Hf2Zr2NbN5 (space group R3m) (-1.5% biaxial strain in the (0001) plane) was studied in DFT-PBE, where its mean atomic volume equals 12 Å3/atom.
Within DFT-PBEsol, In2AlAs2Sb (space group No. 156) (-0.8% biaxial strain in the (0001) plane) is found to have a unit cell dimension a of 4.275 angstrom, a c of 10.64 angstrom, a ρ of 5.208 g cm⁻³, an average nearest-neighbor distance of 2.577 angstrom, a shortest bond length from Sb to its first coordination sphere of 2.730 angstrom and a longest Sb bond length in the first coordination shell of 2.802 angstrom.
InAlPSb (space group P3m1) was studied in PET-OMat-S (machine-learned potential) (remark: without LO-TO splitting), where its highest-frequency Γ mode without LO–TO splitting equals 395 1/cm.
NbMo5N6 (space group P-3m1) was studied in PET-OMat-S (machine-learned potential), where its formation enthalpy equals -0.6 eV per atom.
ordered Pd2Ge0.5Sn0.5 (space group No. 187) was studied in MACE-MPA-0 (machine-learned potential) (remark: without LO-TO splitting), where its highest-frequency Γ mode without LO–TO splitting equals 210 1/cm.
Mg2Zn3O5 (space group R3m) was studied in DFT-PBE, where its mean atomic volume equals 12 Å3/atom.
SnBi2Se4 (space group No. 69) was studied in DFT (LDA) (remark: doubtful: it includes the strain energy of another functional's geometry), where its relative energy E_rel (reference: I-4m2 ordering) equals 34.95 meV/atom.
W2MoN3 (space group No. 187) (+2% biaxial strain in the (0001) plane, other dimensions held) was studied in PET-MAD-S 1.6 (machine-learned potential) (remark: without LO-TO splitting), where its highest-frequency Γ mode without LO–TO splitting equals 467 1/cm.
When NaSbTe2 (alloy, Fm-3m) is measured, the band gap is 0.47 eV. NaSbTe2 (space group No. 166) was studied in PBE+D3(BJ), where its computed E_g (direct) equals 1.012 eV.
Li2TaNbO6 (space group R-3) (at 2 GPa) was studied in DFT-PBEsol, where its ΔV/V_0 equals -1.314 %.
In experiments on unstrained BAs (zinc blende, F-43m), the smallest direct gap is 4.12 eV (300 K, spectroscopic ellipsometry). Within r²SCAN+D3(BJ), BAs (space group No. 216) (on the lattice of BP) is found to have a computed E_g (direct) of 3.681 eV.
Within DFT-PBEsol, a 2D form of CaH2O2 is found to have a harmonic mean of the directional hole effective masses of 1.252 m0.
Within DFT-PBE, calcite-type ScBO3 (+1% biaxial strain in the (11-20) plane) (remark: doubtful) is found to have an electron effective mass m* of 1.57 m0.
TiNbAlC (space group P-3m1) (+0.75% biaxial strain in the (0001) plane) was studied in DFT-PBE, where its density of states within about 0.2 eV of the Fermi energy equals 0.313 states/eV per atom.
Within DFT-PBEsol, Li7NbAs4 (space group No. 15) is found to have an electron effective mass m* of 0.82 m0.
Within DFT-PBE, NaCoCl3 (space group Cmcm) (+0.8% biaxial strain in the (001) plane) (remark: doubtful: the cell isn't fully relaxed) is found to have a magnetization M of 0.6 μB/atom.
ordered MnHg0.5Cd0.5 (space group No. 225) (-2.4% uniaxial strain along [111]) was studied in DFT (LDA), where its density of states within about 0.2 eV of the Fermi energy equals 0.544 states/eV per atom, its Fermi-surface average of v_F equals 4.423 10⁵ m/s and its maximum atom-resolved spin moment equals 4.068 μB.
A sheet of TiSeTe was studied in RPBE, where its computed electronic band gap equals 0.3 eV.
TiSnO4 (space group No. 65) (on the lattice of GeSnO4) was studied in SevenNet-0+D3(BJ) (machine-learned potential) (remark: without LO-TO splitting), where its highest-frequency Γ mode without LO–TO splitting equals 810 1/cm.
Cd2Ge2SSeTe2 (space group No. 6) was studied in rev-vdW-DF2, where its mean atomic volume equals 25 Å3/atom.
Ti2CSn MAX phase was studied in SCAN, where its density of states within about 0.2 eV of the Fermi energy equals 0.427 states/eV per atom.
Within DFT (LDA), ordered Ge0.5Si0.5O2 (space group No. 5) (at 3 GPa) is found to have a mean atomic volume of 13 Å3/atom.
Measurements on unstrained Sc2O3 (Ia-3) find a highest zone-centre phonon of 669 cm⁻¹ (powder, Raman). Within DFT-PBEsol, Sc2O3 (space group No. 167) (on the lattice of Ga2O3) (remark: without LO-TO splitting) is found to have a highest-frequency Γ mode without LO–TO splitting of 800 1/cm.
When Al (Fm-3m) is measured, the volume is 16.60 Å³/atom (diffraction). alpha-Al was studied in DFT (LDA), where its mean atomic volume equals 16 Å3/atom.
Co3Pd2 (space group No. 139) (no spin) was studied in DFT-PBE, where its density of states within about 0.4 eV of the Fermi energy equals 2.319 states/eV per atom.
In the lab, TiAu (orthorhombic Pmma) shows an ordered moment of 0.15 μB (for Ti, neutron diffraction). Within DFT-PBEsol, CsCl-type TiAu is found to have a density of states within about 0.2 eV of the Fermi energy of 1.419 states/eV per atom, a spin polarization around the Fermi energy of 24.59 % and a maximum atom-resolved spin moment of 0.515 μB.
Within PBEsol+D4, CaC2-type SrC2 (+3% uniaxial strain along [110]) is found to have a strain-induced change in total energy of 4.698 meV/atom and a uniaxial stress (+ tensile, − compressive) of 2.604 GPa.
Within rev-vdW-DF2, CdSnS2 (space group No. 99) is found to have a unit cell dimension a of 5.030 angstrom, a c of 3.856 angstrom, a ρ of 5.026 g cm⁻³, an average nearest-neighbor distance of 2.645 angstrom, a shortest bond length from Sn to its first coordination sphere of 2.821 angstrom and a longest Sn bond length in the first coordination shell of 2.821 angstrom.
Ti2MoNbRu4 (space group No. 47) was studied in DFT-PBE, where its bulk modulus K equals 234 GPa.
Ca4BiAs (space group No. 107) (at 2 GPa) was studied in PET-OMAD-S (machine-learned potential), where its lowest zone-centre optic mode frequency (negative when imaginary) equals 71.64 1/cm.
Within rev-vdW-DF2, TiMoTe4 (space group No. 187) is found to have a mean atomic volume of 26 Å3/atom.
Within DFT-PBE, Pt2Ru3 (space group I4/mmm) (-0.8% biaxial strain in the (001) plane) is found to have a strain component in the direction normal to (001) of 0.754 %.